DFT results

Ba2ScSbO6 (Fm-3m) | r2SCAN | volume: 13.9 Å³/atom
BeNi4B (#180) | r2SCAN | volume: 8.9 Å³/atom
AlRhTh (#62) | r2SCAN | volume: 20.6 Å³/atom
CrMnRb2F6 (#123) | r²SCAN+U | volume: 15.2 Å³/atom
AgSbSe2 (silver antimony selenide) (#227) | r²SCAN+rVV10 | volume: 23.5 Å³/atom
NiPdCl4 (P21/m) | r²SCAN+U+rVV10 | volume: 22.4 Å³/atom
YHS (#194) | PBE | volume: 15.2 Å³/atom
NaAuF6 (Fm-3m) | r2SCAN | volume: 18.1 Å³/atom
BaCo2O4 (Ima2) | PBE+U | volume: 15.6 Å³/atom
TcHfP (#189) | r2SCAN | volume: 15.1 Å³/atom
Nb2P5 (#11) | r2SCAN | volume: 16.0 Å³/atom
CsB3H8 (cesium octahydrotriborate) (#63) | r2SCAN | volume: 11.7 Å³/atom [expt.: CsB3H8 (Ama2): volume 11.91 Å³/atom (diffraction)]
BiLa2I (#194) | PBE | volume: 36.6 Å³/atom
Zr2O3Se (#164) | r2SCAN | volume: 14.8 Å³/atom
AlP3O9 (aluminum metaphosphate) (#62) | r²SCAN+rVV10 | volume: 15.2 Å³/atom [expt.: AlP3O9 (P21/c): volume 13.98 Å³/atom (296 K, diffraction)]
KMoF4 (C2) | r2SCAN | volume: 17.0 Å³/atom
Sn (tin) (#88) | r2SCAN | volume: 31.3 Å³/atom [expt.: Sn (I41/amd): volume 27.06 Å³/atom (298 K, diffraction)]
CuCa2O2Br2 (#139) | r2SCAN | volume: 19.0 Å³/atom [expt.: volume 18.52 Å³/atom (diffraction)]
As5N2S8Cl5 (#1) | r²SCAN+D4 | volume: 25.8 Å³/atom
ordered HgI0.5Br0.5 (#107) | r²SCAN+rVV10 | volume: 32.6 Å³/atom
LiGdW2O8 (lithium gadolinium tungstate) (#13) | HSE06 | volume: 12.5 Å³/atom
Ni2HfCaSb2 (#160) | r2SCAN | volume: 20.1 Å³/atom
ordered MgGe0.5Si0.5As2 (#82) | HSEsol | volume: 23.6 Å³/atom
ScHTe (#187) | r2SCAN | volume: 16.7 Å³/atom